Simulation summary

Compound  Symmetry  Case  Functional  Remark  Result  measured
B-type Y$_{2}$O$_{3}$  -  +4.5% biaxial strain in (010), no Poisson relaxation  DFT (r2SCAN)  -  directionally averaged hole effective mass (harmonic mean) 1.339 m_0; ΔE vs. the undeformed cell 53.82 meV atom⁻¹; direction-averaged in-plane stress σ$_{ip}$ (positive for tension) 12.97 GPa  -
monoclinic NiPS$_{3}$  C2/m  [100] axis strained by +3%, remaining dimensions unchanged  rev-vdW-DF2  -  directionally averaged hole effective mass (harmonic mean) 0.780 m_0; highest spin magnetic moment among all atomic sites 1.057 μB; ΔE vs. the undeformed cell 6.681 meV atom⁻¹; uniaxial stress (tension positive) 3.998 GPa  unstrained NiPS3 (monoclinic layered honeycomb, C2/m): ordered moment = 1.05 μB (for Ni, quoted from earlier experiment)
trigonal ScCsSe$_{2}$O$_{8}$  P$\bar{3}$m1  with the lattice vectors of ScTlSe$_{2}$O$_{8}$  DFT (PBEsol)  doubtful: two programs disagree under PBEsol  directionally averaged hole effective mass (harmonic mean) 2.747 m_0  -
Na2MnF6  P-31m  -  MGGAC  doubtful  directionally averaged hole effective mass (harmonic mean) 5.918 m_0  -
HgGaBr4  P-1  -  DFT-LDA  -  directionally averaged hole effective mass (harmonic mean) 1.206 m_0  -
monoclinic C$_{20}$H$_{8}$S$_{2}$  P2$_{1}$/c  -  SCAN+rVV10  doubtful  directionally averaged hole effective mass (harmonic mean) 2.667 m_0  -
triclinic In$_{2}$GeS$_{5}$  P1  -  TM  -  directionally averaged hole effective mass (harmonic mean) 0.874 m_0  -
PS2  C2/m  -  r2SCAN+D3(BJ)  -  directionally averaged hole effective mass (harmonic mean) 0.331 m_0  -
WMoS3Te  -  sheet, +1.6% biaxial strain in its plane  DFT (r2SCAN)  -  directionally averaged hole effective mass (harmonic mean) 2.002 m_0; ΔE vs. the undeformed cell 7.250 meV atom⁻¹; mean normal membrane stress (tension positive) 2.394 N/m  -
orthorhombic C$_{4}$H$_{4}$I$_{2}$ZnN$_{2}$  Imma  at a pressure of 1.5 GPa  optB88-vdW  -  directionally averaged hole effective mass (harmonic mean) 0.580 m_0  -
tetragonal Ga$_{2}$S$_{2}$Te  I4$_{1}$md  -  EV93  -  directionally averaged hole effective mass (harmonic mean) 1.993 m_0  -
InAl3As3P  Amm2  -  DFT (r2SCAN)  -  directionally averaged hole effective mass (harmonic mean) 0.242 m_0  -
B6AlPSb6  Imm2  -  DFT (r2SCAN)  -  directionally averaged hole effective mass (harmonic mean) 0.200 m_0  -
monoclinic KMgCuS$_{2}$  P2/c  -  DFT (r2SCAN)  doubtful  directionally averaged hole effective mass (harmonic mean) 1.032 m_0  -
monoclinic SOI$_{2}$  P2$_{1}$/m  -  r2SCAN+D3(BJ)  doubtful  directionally averaged hole effective mass (harmonic mean) 1.346 m_0  -
orthorhombic KTlCdSnTe$_{4}$  I222  -  DFT-LDA  -  directionally averaged hole effective mass (harmonic mean) 0.607 m_0  -
monoclinic Ag$_{2}$SbInTe$_{4}$  C2  -  hybrid DFT (HSE06)  doubtful  directionally averaged hole effective mass (harmonic mean) 0.674 m_0  -
tetragonal K$_{3}$Mg$_{2}$F$_{7}$  I4/mmm  ε$_{biax}$ = -1% in the (001) plane  DFT (r2SCAN)  -  directionally averaged hole effective mass (harmonic mean) 3.485 m_0; ΔE vs. the undeformed cell 1.617 meV atom⁻¹; direction-averaged in-plane stress σ$_{ip}$ (positive for tension) -1.486 GPa  -
monoclinic C$_{5}$H$_{13}$Cl$_{3}$N$_{2}$Zn  P2$_{1}$  at a pressure of 2 GPa  r2SCAN+D3(BJ)  -  directionally averaged hole effective mass (harmonic mean) 2.976 m_0  -
hexagonal BaCaNH  P6$_{3}$mc  -  DFT (PBEsol)  -  directionally averaged hole effective mass (harmonic mean) 1.788 m_0  -
dolomite CaMgC$_{2}$O$_{6}$  R$\bar{3}$  [11$\bar{2}$0] axis strained by +1.6%, remaining dimensions unchanged  hybrid DFT (HSE06)  doubtful  directionally averaged hole effective mass (harmonic mean) 4.011 m_0  -
Ba3GeS4  P4/mmm  -  DFT (PBEsol)  -  directionally averaged hole effective mass (harmonic mean) 0.367 m_0  -
CaZrTi2O7  C2  -  DFT (r2SCAN)  -  directionally averaged hole effective mass (harmonic mean) 2.183 m_0  -
monoclinic C$_{3}$H$_{9}$ClSn  P2$_{1}$/m  -  rVV10  doubtful  directionally averaged hole effective mass (harmonic mean) 2.851 m_0  -